First-principles data

Sc3InN4 [I4/mmm] by HSE -> calculated bandgap energy 1.62 eV
Sr2SiO4 [Fddd, #70] by PET-MAD-S 1.6 (machine-learned potential) -> average volume per atom 15.1 A^3/atom
Ag2KCsO4 [C2, #5] by MACE-MPA-0 (machine-learned potential) -> formation energy per atom -0.79 eV/atom
Al4RhSrSi2 [P4/mmm, #123] by GGA-PBEsol -> formation energy per atom -0.55 eV/atom
ScCsGeBr6 [P312, #149], +3% shear strain between [11-20] and [0001] by HISS+SOC -> calculated smallest direct gap 4.293 eV
Nb2TaN5 [Cmc21, #36] by r2SCAN+SOC -> hole eff. mass (directional harmonic avg.) 0.565 m_0, mixing energy relative to Ta3N5 and Nb3N5 in the Cmcm structure 1.848 meV/atom
Ca2GeSe3 [P-3m1, #164], on the lattice of Ca2SnSe3 by DSH -> calculated bandgap energy 2.41 eV
Cu2AgMg [P4/mmm, #123] by GGA-PBEsol -> formation energy per atom -0.04 eV/atom
Zn2TiGe [P4/mmm, #123] by PET-MAD-S 1.6 (machine-learned potential) -> bulk modulus B 105 GPa
SrCsCO3F [P-6m2, #187], +1.5% biaxial strain in the (11-20) plane, other dimensions held by PBEsol+D3(BJ) -> strain energy per atom 1.625 meV/atom, direction-averaged in-plane stress σ_ip (positive for tension) 1.712 GPa
SrPbAlTaO6 [F-43m] by GGA-PBEsol -> average volume per atom 11.9 A^3/atom
CoW2Ti [Imm2, #44] by MACE-MPA-0 (machine-learned potential) -> G_VRH 64.15 GPa, VRH Young's modulus 175.7 GPa, Poisson's ratio (Hill) 0.369, polycrystalline longitudinal sound velocity 4.795 km/s, transverse sound velocity v_t of the polycrystalline aggregate 2.181 km/s, θ_D from elastic constants 299.5 K
HgAg2Se4 [I41/a, #88] by optB88-vdW -> bulk modulus B 37 GPa
MoW2Ta [Imm2, #44] by MACE-MPA-0 (machine-learned potential) -> G_VRH 127.0 GPa, VRH Young's modulus 337.5 GPa, Poisson's ratio (Hill) 0.329, polycrystalline longitudinal sound velocity 5.525 km/s, transverse sound velocity v_t of the polycrystalline aggregate 2.790 km/s, θ_D from elastic constants 366.5 K
In3AlNP3 [Cm, #8] by GFN1-xTB (tight binding) -> average volume per atom 22.5 A^3/atom
PbZn4Se2Te3 [R3m] by r²SCAN (remark: without LO-TO splitting) -> ω_max(Γ) 217 cm-1
CaSb2S3O [Cm, #8], on the lattice of CaIn2S3O by r2SCAN+D3(BJ)-ATM (remark: doubtful) -> mean clamped-ion dielectric constant 8.652, polarization-averaged long-wavelength refractive index 2.941
PtLaAs [I41md, #109], +1.5% biaxial strain in the (110) plane by HSE -> average volume per atom 22.9 A^3/atom
Mg3BeSeTe3 [Cm, #8] by r²SCAN -> hole eff. mass (directional harmonic avg.) 0.585 m_0
CaC2-type SrC2, +1.2% biaxial strain in the (110) plane by r²SCAN -> average volume per atom 19.5 A^3/atom [measured: unstrained SrC2 (I4/mmm): volume = 19.09 Å³/atom (diffraction)]
LaYRuPd [F-43m] by GGA-PBEsol -> lowest Γ-point phonon frequency excluding acoustic modes (imaginary reported as negative) 68.35 cm-1, electron mean free path at 300 K 8.598 nm
Mg2Li2AsP [P-4m2, #115], 1 + 1 superlattice by MN12-L -> CBM effective mass 0.33 m_0
CaMgTl2BrCl5 [P1], at 2 GPa by DFT-LDA -> average volume per atom 24.3 A^3/atom
PdSrO3 [P6322, #182] by SCAN+rVV10 (remark: doubtful) -> CBM effective mass 2.10 m_0